DFT results

- Co2RuNiCu3 (Amm2): PBEsol volume 11.2 Å^3/atom
- Al<sub>3</sub>PS<sub>2</sub>Se (Cm): r2SCAN+rVV10 volume 23.1 Å^3/atom
- thallium bismuth telluride Tl<sub>3</sub>BiTe<sub>4</sub> (I4/mmm): r2SCAN volume 33.7 Å^3/atom
- rubidium sodium chromium iodide Rb<sub>2</sub>NaCrI<sub>6</sub> (P-3m1): PBEsol volume 41.0 Å^3/atom
- Ca2SnO4 (I4/mmm): HSE06 volume 13.7 Å^3/atom [measured: Ca2SnO4 (Pbam): volume 13.02 Å³/atom (diffraction)]
- intermetallic CsBaBi (P4/nmm), at 3 gigapascals: HSE06 volume 46.5 Å^3/atom
- intermetallic NbFeGa<sub>5</sub> (P4/mmm): PBEsol volume 15.0 Å^3/atom
- yttrium scandium bismuth telluride Y<sub>2</sub>Sc<sub>2</sub>BiTe<sub>3</sub> (Cmmm): r2SCAN volume 28.1 Å^3/atom
- CoReO4 (Cmmm): PBEsol volume 9.6 Å^3/atom
- hafnium telluride HfTe (P-6m2): r2SCAN volume 23.4 Å^3/atom
- Cu2CdGeSe2Te2 (P1): r2SCAN volume 25.8 Å^3/atom
- vanadium platinum sulfide VPt<sub>3</sub>S<sub>8</sub> (C2/m): rVV10 volume 19.0 Å^3/atom
- ordered Mg<sub>0.25</sub>Cd<sub>0.75</sub>S (I-42m): HSE06 volume 24.8 Å^3/atom
- intermetallic Ti<sub>2</sub>ZnGa (P4/mmm), +1.2% (001) biaxial strain: AM05 volume 15.1 Å^3/atom
- AlGaSe3 (Pmm2): r2SCAN volume 25.3 Å^3/atom
- intermetallic Ru<sub>2</sub>NiGa<sub>2</sub> (I4mm): PBEsol volume 12.8 Å^3/atom
- yttrium palladium telluride YPd<sub>5</sub>Te (P4/mmm): PBEsol volume 17.8 Å^3/atom
- WAl8 (I4/mmm): HSE06 volume 15.8 Å^3/atom
- Sn5STe4 (R3m), +3% biaxial strain in the (11-20) plane: SevenNet-l3i5 (machine-learned potential) volume 32.6 Å^3/atom
- ordered Ge<sub>6.5</sub>Si<sub>0.5</sub>C (Cm), [001] axis strained uniaxially by -1%: PBEsol volume 19.3 Å^3/atom
- niobium vanadium ruthenium silicide NbVRu<sub>3</sub>Si<sub>2</sub> (R3m), +2% (0001) biaxial strain: PBEsol volume 14.7 Å^3/atom
- ordered Si<sub>0.5</sub>Ge<sub>0.4</sub>Sn<sub>0.1</sub> (Imm2), [001] axis strained uniaxially by -1.2%: PET-OMat-S (machine-learned potential) volume 22.9 Å^3/atom
- AuCa<sub>2</sub>ClO<sub>2</sub> (R-3m): PBEsol volume 18.5 Å^3/atom
- Al<sub>3</sub>HfNiPt<sub>2</sub>Zr<sub>2</sub> (Ima2): SevenNet-l3i5 (machine-learned potential) volume 17.3 Å^3/atom
- In3Ga4P3Sb4 (R3m): PBEsol volume 27.2 Å^3/atom
- Cu2Sn3Pb (Pn-3m): PBEsol volume 22.4 Å^3/atom
- ordered HgS<sub>0.5</sub>Se<sub>0.5</sub> (R3m), 50% unlike-species pairs, R3m ordering: PET-OMat-S (machine-learned potential) volume 28.9 Å^3/atom
- Au<sub>2</sub>MgSe<sub>4</sub>Si (I-42m): rev-vdW-DF2 volume 25.1 Å^3/atom
- intermetallic W<sub>3</sub>Au (Pm-3n): PET-OMat-S (machine-learned potential) volume 16.4 Å^3/atom
- Sr3Ge2O7 (I4/mmm): rigid-ion Morse (force field) volume 12.4 Å^3/atom
- ordered In<sub>0.8</sub>Ga<sub>0.2</sub>P (R-3m): r2SCAN volume 19.9 Å^3/atom
- intermetallic Hf<sub>2</sub>Ni<sub>4</sub>ZnGa (P-3m1), [1-100] axis strained uniaxially by -1.6%: r2SCAN volume 14.0 Å^3/atom